DFT results

monoclinic ordered Ge₀.₂₅Si₀.₇₅O₂ in P2/m, B substitutional on Si (site 1 of 2), 1 out of 12 by PBEsol -> calculated max. energy gap near EF 3.677 eV, calculated HOMO-LUMO energy gap ΔEHL 0.000 eV
SrCl2 in Pnnm, (100) surface, 6.6 Å film by r2SCAN+D3(BJ)-ATM -> ionization energy 7.7 eV
monoclinic ordered W₀.₅Mo₀.₅O₃ in Pm, nanosheet, layer number N = 1 by LAK (remark: doubtful: it includes the strain energy of another functional's geometry) -> enthalpy of formation -2.2 eV atom⁻¹
AuAg3In in Cm by PBEsol -> mean density of states in a window of roughly ±0.4 eV centred on EF 0.289 states/eV per atom
Ga2AsI in Cm by PBEsol+D3(BJ) -> mean density of states in a window of roughly ±0.4 eV centred on EF 0.180 states/eV per atom
orthorhombic ordered Hf₀.₅Zr₀.₅O₂ in Pmmn by PBE -> calculated direct band gap 4.213 eV
HgSiCSe, neutral Si vacancy in a sheet, under +1.5% of biaxial strain in its plane, 36-atom cell by revPBE+D3(BJ) -> mean density of states in a window of roughly ±0.4 eV centred on EF 0.350 states/eV per atom
α-Sn in Fd-3m, neutral Cu interstitial, 32-atom cell by r2SCAN -> mean density of states in a window of roughly ±0.4 eV centred on EF 0.134 states/eV per atom
ilmenite CdSnO3 in R-3, (0001) surface, 5.0 Å film by PBEsol -> CBM depth below vacuum 4.1 eV
rhombohedral ScSbSeTe₂ in R3m, nanosheet, 2-layer slab by PBE+D3(BJ) -> avg. NN distance rNN 2.880 Å, thickness between the outermost atoms 16.77 Å, average interlayer spacing 9.871 Å
orthorhombic Ni₂InSb in Pmn2₁, (100) slab, 5.8 Å thick layer by PBE -> E_surf 1.2 J/m2
cubic strontium disilicide, (001) slab, 8.2 Å thick layer by r2SCAN -> calculated band gap Eg 0.0 eV [measured: bulk SrSi2 (P4332): band gap = 0.04 eV (polycrystal, electrical transport)]
ZrTiW2N2 in Amm2, (010) surface, 14.1 Å film by PET-MAD-S 1.6 (machine-learned potential) (remark: doubtful: the cells may differ in a second way, such as a distortion that only some of them made, so their differences needn't come from the stated change) -> E_surf 2.5 J/m2
hexagonal Na3Sb in P63/mmc by PBE -> cell parameter a 5.364 Å, c 9.540 Å [measured: a = 5.355, c = 9.496 Å (Na3As type)]
cubic CaMg₃Se₄ in Pm3̄m by r2SCAN -> calculated band gap Eg 2.1 eV
rhombohedral ordered Sn₀.₂₅Si₀.₇₅ in R3, neutral Sn vacancy (site 3 of 3), 24 atoms per supercell by PBE -> average outward displacement of the defect's nearest neighbors -0.599 Å, largest host-atom relaxation distance 1.987 Å